First-principles data

## AlLiSb2Zn (P-4m2)
HSE06 results
calculated electronic band gap: 1.2 eV

## AlInO6Te (P-31c)
r2SCAN+rVV10 results
splitting between the lowest and next conduction bands at the conduction band minimum: 1.91 eV
smallest energy separation to the next band among states near the valence band maximum: 0.00 eV
hole effective mass in the lightest direction: 3.43 m_0
m_h* along the heaviest direction: 15.29 m_0
energy separation between the VBM and the opposite-spin valence band edge: 0.00 eV
separation ΔE between the top valence band and the next lower band at the hole band edge: 0.10 eV

## AsCaO6Ta(010) surface (Pna21)
r²SCAN results
surface energy: 1.1 J m⁻²

## As2Be2Ra (Pnma)
HSE06 results
calculated minimum direct band gap: 0.73 eV
calculated E_gap with SO coupling: 0.69 eV

## Cu15BeB16PSe31 (P1)
r2SCANh results
mean atomic volume: 17 A^3/atom

## AsNd3Te3 (I4132)
r2SCAN+rVV10 results
remark: 4f moments left out
magnetization M: 0.0 μB/atom

## In5La3O12 (Ia-3d)
r²SCAN results
mass per unit volume: 6.58 g/cm³
energy above the convex hull of competing phases: 46 meV per atom
cohesive energy of the solid: 5.41 eV/atom

## FPb26RbSe26(010) surface (Cm)
r²SCAN results
surface energy: 0.3 J m⁻²

## fluorite-type H2La
r²SCAN results
formation energy per atom: -0.7 eV/atom
measured: formation enthalpy -208 kJ/mol (roughly)

## As6GdIn17Se36 (P1)
HSE06 results
calculated electronic band gap: 1.4 eV

## 2H epsilon-GaSe(0001) surface
band alignment (HSE06, as a correction to r2SCAN+rVV10) results
HSE06 limiting barrier height for carriers from GaAs: -0.02 eV
VBO for holes coming from GaAs (HSE06, most stable face): 0.22 eV
E_CBM − E_CBM(GaAs) for the most stable facet in HSE06: -0.02 eV

## CdHg2S2Se(100) surface (Cmc21)
HSE06, as a correction to r2SCAN+rVV10 results
IP (HSE06, most stable facet): 5.48 eV
depth of the HSE06 conduction band minimum below the vacuum level: 4.60 eV

## Ti3Al2Si4 (Imm2)
r²SCAN results
bulk modulus K: 129 GPa

## Nb12O44Sn7(010) surface (P-1)
r²SCAN results
surface energy: 1.0 J m⁻²

## CsHf2SeTe3 (P21/m)
r2SCAN+rVV10 results
formation energy per atom: -1.2 eV/atom

## AsGaO3 (P6322)
HSE06 results
calculated minimum direct band gap: 5.03 eV

## Al2Hf3N6 (R-3m)
r2SCAN+rVV10 results
magnetization M: 0.0 μB/atom

## GaLiN2Sr (C2/m)
an estimate of Ce³⁺'s light (r2SCAN+U ΔSCF and a learned potential's force constants) results
estimated Ce³⁺ Stokes shift: 0.21 eV
estimated spectral width of each of the two luminescence bands of trivalent cerium at room temperature: 186 meV

## TlGd2CuO4 (P21/m)
r2SCAN+U+rVV10 results
maximum local magnetic moment: 6.85 μB
μ_0M_s: 0.00 T
E(lowest non-FM order) − E(FM): -5 meV per magnetic atom

## Ni5Pb2Ta (I4/mmm)
r²SCAN results
mean atomic volume: 17 A^3/atom

## N2Si2Zn (Pbca)
r2SCANh results
calculated electronic band gap: 1.0 eV

## In2P2Sr (P63/mmc)
r2SCAN+rVV10 results
mass per unit volume: 4.83 g/cm³
energy above the convex hull of competing phases: -72 meV per atom
cohesive energy of the solid: 3.65 eV/atom

## F6NiSr2 (Pbca)
r2SCAN+U+rVV10 results
formation energy per atom: -3.6 eV/atom

## zircon-type BO4Ta, copper interstitial defect
r2SCAN, against HSE06's band edges results
donor ionization energy: 0.57 eV
ionization energy of the deepest defect level, measured from the nearer band edge: 2.05 eV

## MgCdS2 (P4/mmm)
r2SCAN+rVV10 results
mean atomic volume: 19 A^3/atom

## Cl2Ti (P63/mmc)
r2SCAN+D4 results
mean atomic volume: 20 A^3/atom

## CoRuAs2 (Pmn21)
r²SCAN results
formation energy per atom: -0.3 eV/atom

## AgCaGaMg2Te5 (C2221), hafnium dopant on a gallium site
the study of a defect in HSE06 (with r2SCAN+rVV10's lattice and size correction) results
HSE06 hafnium donor ionization energy: 0.26 eV
HSE06 defect acceptor level above the VBM: 1.88 eV
HSE06 depth of the defect's deepest level from the nearer band edge: 0.26 eV

## Fe2Si4O11 (P-1)
r2SCAN+U+rVV10 results
mean atomic volume: 14 A^3/atom

## AlC4NSi4 (Cmc21)
HSE06 results
calculated minimum direct band gap: 3.95 eV

## ordered Mg0.5Hg0.5Te (I-42d)
r2SCAN+rVV10 results
mass per unit volume: 5.86 g/cm³
energy above the convex hull of competing phases: 15 meV per atom
cohesive energy of the solid: 2.47 eV/atom

## Lu3Y3Ni2 (Amm2)
r²SCAN results
remark: the magnetic order is undecided
magnetization M: 0.3 μB/atom